Simulation summary

According to r²SCAN, cassiterite (SnO2) ((100) plane strained biaxially by +0.75%) (remark: without LO-TO splitting) has a top zone-centre optical mode of 758 cm-1. Measurements on unstrained SnO2 (rutile, P42/mnm) find a highest zone-centre phonon of 779.5 cm⁻¹ (powder, 80 K, Raman spectroscopy).
At the r²SCAN level, chalcopyrite AgAlSe2 (I-42d) (+1% uniaxial strain along [001]) shows a mean atomic volume of 24.7 Å³ per atom. Experiment gives unstrained AgAlSe2 (I-42d) a volume of 23.83 Å³/atom (diffraction).
At the GGA-PBEsol level, TiNi3Pt (Cm) shows a mean atomic volume of 12.2 Å³ per atom.
According to GGA-PBEsol, KTlH2I4 (I422) (remark: doubtful: two programs disagree under PBEsol; without LO-TO splitting) has a top zone-centre optical mode of 874 cm-1.
At the r²SCAN level, Ca2PdAu (Fm-3m) ((110) plane strained biaxially by -1%) shows a mean atomic volume of 22.3 Å³ per atom.
At the HSE06 level, CaC2N2SeS (P-1) (remark: doubtful: the cell and its end members may not have kept one structure) shows an energy of mixing ΔE_mix (reference states: CaC2N2S2 and CaC2N2Se2, both in space group C2/c) of 1.587 meV/atom.
At the r²SCAN level, MgY2ScO (P4/mmm) shows a density of 4.147 g/cm^3, an average nearest-neighbor distance ⟨dNN⟩ of 2.519 Å, an a-axis lattice constant of 4.880 Å and an average distance from the O site to its 6 nearest neighbors of 2.364 Å.
At the PBEsol+SOC level, Hf5Cu (P4/mmm) shows a calculated band gap Eg of 0.00 eV.
According to N12, ZnPtAs (F-43m) has a mean atomic volume of 17.3 Å³ per atom.
According to LDA, TiSn2Se6 (R-3) has a formation energy per atom of -0.54 eV/atom.
According to GGA-PBEsol, Ba4AsBiO (I4mm) has a mean atomic volume of 34.3 Å³ per atom.
At the r2SCAN+rVV10 level, Cu3AlGa2S6 (C2/m) shows a calculated band gap Eg of 1.07 eV.
According to GGA-PBEsol, Ta2RuAlN2 (P4/nmm) has a formation energy per atom of -0.71 eV/atom.
At the rVV10 level, HfVI6 (C2/m) (under biaxial strain of +1.5% in the (0001) plane, other dimensions fixed) shows a net magnetization of 0.00 Bohr magnetons per atom.
At the r²SCAN level, MgAs2 (I4122) (under 2 GPa pressure) (remark: without LO-TO splitting) shows a top zone-centre optical mode of 314 cm-1.
At the r²SCAN level, Li3Tl (Fm-3m) (at 1.5 GPa) shows an a-axis lattice constant of 6.523 Å, a density of 5.390 g/cm^3, an average nearest-neighbor distance ⟨dNN⟩ of 2.824 Å, a shortest Tl–X distance (X in the first shell) of 2.824 Å, a distance from thallium to the furthest atom in its first coordination sphere of 2.824 Å and a relative volume variation of -5.249 %. In the lab, Li3Tl (Fe3Al type (D0_3), Fm-3m) at ambient pressure shows a = 6.671 Å.